| crystal | symmetry | case | method | remark | result | expt. |
|---|---|---|---|---|---|---|
| GeSi2 | I-4m2 | +0.5% biaxial strain in the (001) plane | SCAN | - | V/N 21 Å³ per atom | - |
| MgZnSe2 | R-3m | - | DFT-PBE | without LO-TO splitting | ω_max(Γ) 259 cm-1 | - |
| MnN₂O₆ | Pa3̄ | -1% uniaxial strain along [111] | DFT-PBEsol | doubtful | electron effective mass 2.04 mₑ | - |
| CrGeMn₃O₇ | P6₃ | - | PBE+U | - | net magnetization 1.4 μ_B/atom | - |
| hexagonal close-packed platinum | - | - | revPBE | - | mean Fermi speed 3.541 10⁵ m/s; ΔE vs. FCC 53.89 meV/atom | - |
| YGa₃ intermetallic | Pm3̄m | - | DFT-r2SCAN | without LO-TO splitting | ω_max(Γ) 212 cm-1 | - |
| indium sulphide (In₂S₃) | R3̄m | +0.75% biaxial strain in the (0001) plane | PET-OMat-S+D3(BJ) (machine-learned potential) | - | wavenumber of the lowest-lying optical phonon at the Brillouin zone centre (negative if imaginary) -92.47 cm-1 | - |
| CrVS₄ (chromium vanadium sulfide) | P2/m | - | PBE+D3(BJ) | - | mean density of states in a window of roughly ±0.2 eV centred on EF 0.555 states/eV per atom; spin polarisation near the Fermi level -8.54 %; maximum local spin moment 1.936 Bohr magnetons | - |
| titanium(II) chloride (TiCl₂) | P3̄m1 | - | DFT-HSE06 | doubtful | net magnetization 0.1 μ_B/atom | - |
| Hg2AsBr | R-3m | - | PBE+D3(BJ) | - | V/N 25 Å³ per atom | - |
| ordered InAs₀.₂₅P₀.₇₅ | P4̄3m | - | GFN1-xTB (tight binding) | - | V/N 27 Å³ per atom | - |
| Fe₃O₆Sb | R3 | - | revPBE | - | net magnetization 0.4 μ_B/atom | - |
| EuSe₄SiZn | Ama2 | +0.5% biaxial strain in the (010) plane | DFT (LDA) | - | lattice constant a 10.48 angstrom; unit cell dimension b 6.088 angstrom; unit-cell edge length c 10.43 angstrom; density 5.601 g/cm3; mean nearest-neighbor separation 2.422 angstrom; minimum first-shell coordination distance d_min of Si 2.291 angstrom | - |
| GaGe₂ScTe₅ | P3m1 | - | HSEsol | - | theoretical energy band gap 0.0 eV | - |
| zinc-blende aluminium antimonide | - | +4.5% biaxial strain in the (111) plane, other dimensions held | MACE-MPA-0 (machine-learned potential) | - | elastic strain energy 42.02 meV/atom; half-trace of the in-plane stress tensor (compression negative) 4.433 GPa | - |
| manganese silicon nitride (MnSiN₂) | Pna2₁ | - | DFT-PBEsol | - | lattice constant a 5.161 angstrom; unit cell dimension b 6.333 angstrom; unit-cell edge length c 5.080 angstrom; density 4.441 g/cm3; mean nearest-neighbor separation 1.818 angstrom; minimum first-shell coordination distance d_min of Mn 2.042 angstrom | a = 5.248, b = 6.511, c = 5.07 Å (diffraction, on the paper's own axes), density = 4.22 g/cm³ (β-NaFeO2 type, directly measured, not X-ray) |
| CdHgZnS₃ (cadmium mercury zinc sulfide) | P3m1 | - | DFT-PBE | doubtful: the pseudopotential, basis or grid may have caused an error | wavenumber of the lowest-lying optical phonon at the Brillouin zone centre (negative if imaginary) 30.14 cm-1 | - |
| ordered Ge₀.₅Sn₀.₅PbC | Imm2 | - | DFT-PBEsol | - | mean density of states in a window of roughly ±0.2 eV centred on EF 0.115 states/eV per atom | - |
| As₂O₈Zn₃ | C2/c | - | MACE-MPA-0 (machine-learned potential) | without LO-TO splitting | ω_max(Γ) 873 cm-1 | - |
| germanium oxide (GeO₂) | I4̄m2 | +1% biaxial strain in the (100) plane | DFT (LDA) | - | V/N 16 Å³ per atom | unstrained GeO2 (P42/mnm): volume = 9.23 Å³/atom (diffraction) |
| ScLuO₃ (scandium lutetium oxide) | P3̄m1 | - | DFT-PBEsol | - | hole eff. mass (directional harmonic avg.) 0.833 mₑ; G_VRH 43.39 GPa; Young's modulus (Voigt–Reuss–Hill average) 120.3 GPa; C11 288.8 GPa; C12 173.8 GPa | - |
| Ba₃NbSe₉SrTa | P3m1 | - | MACE-MPA-0 (machine-learned potential) | - | wavenumber of the lowest-lying optical phonon at the Brillouin zone centre (negative if imaginary) -62.60 cm-1 | - |
| ordered Ta₀.₅Nb₀.₅P | Imm2 | +0.75% uniaxial strain along [010] | DFT-PBE | - | elastic strain energy 0.719 meV/atom; σ (uniaxial, tension positive) 1.946 GPa | - |
| Sb5Al3P4As4 | P1 | - | DFT-PBEsol | without LO-TO splitting | ω_max(Γ) 435 cm-1 | - |
| ClMn₂P | P6̄m2 | - | PBE+rVV10L | - | theoretical minimum direct band gap 0.543 eV | - |
| laurite (ruthenium disulphide) | - | +1.5% biaxial strain in the (001) plane | HSE06@PBE | - | theoretical energy band gap 1.7 eV | unstrained RuS2 (Pa-3): band gap = 1.4 eV |
| ferroelectric LiTaO3 | R3c | -3% biaxial strain in the (0001) plane | PET-OMat-S (machine-learned potential) | - | V/N 10 Å³ per atom | unstrained LiTaO3 (R3c): volume = 10.56 Å³/atom (diffraction) |
| Rb3PbMn2F9 | P4/mmm | - | PBE+U | - | enthalpy of formation -2.9 eV/atom | - |
| CoPt₂Cu intermetallic | P2/m | - | EAM (force field) | - | bulk modulus K 213 GPa | - |
| BGa₂InN₄ | P3m1 | - | DFT (LDA) | - | V/N 11 Å³ per atom | - |
| ordered W₀.₅Mo₀.₅S₁.₇₅Se₀.₂₅ | - | free-standing 2D crystal, +2% biaxial strain in its plane | GFN1-xTB (tight binding) | - | theoretical energy band gap 1.3 eV | - |
| LaBiGa₂O₆ (lanthanum bismuth gallium oxide) | P3̄m1 | - | SevenNet-0 (machine-learned potential) | - | bulk modulus K 144 GPa | - |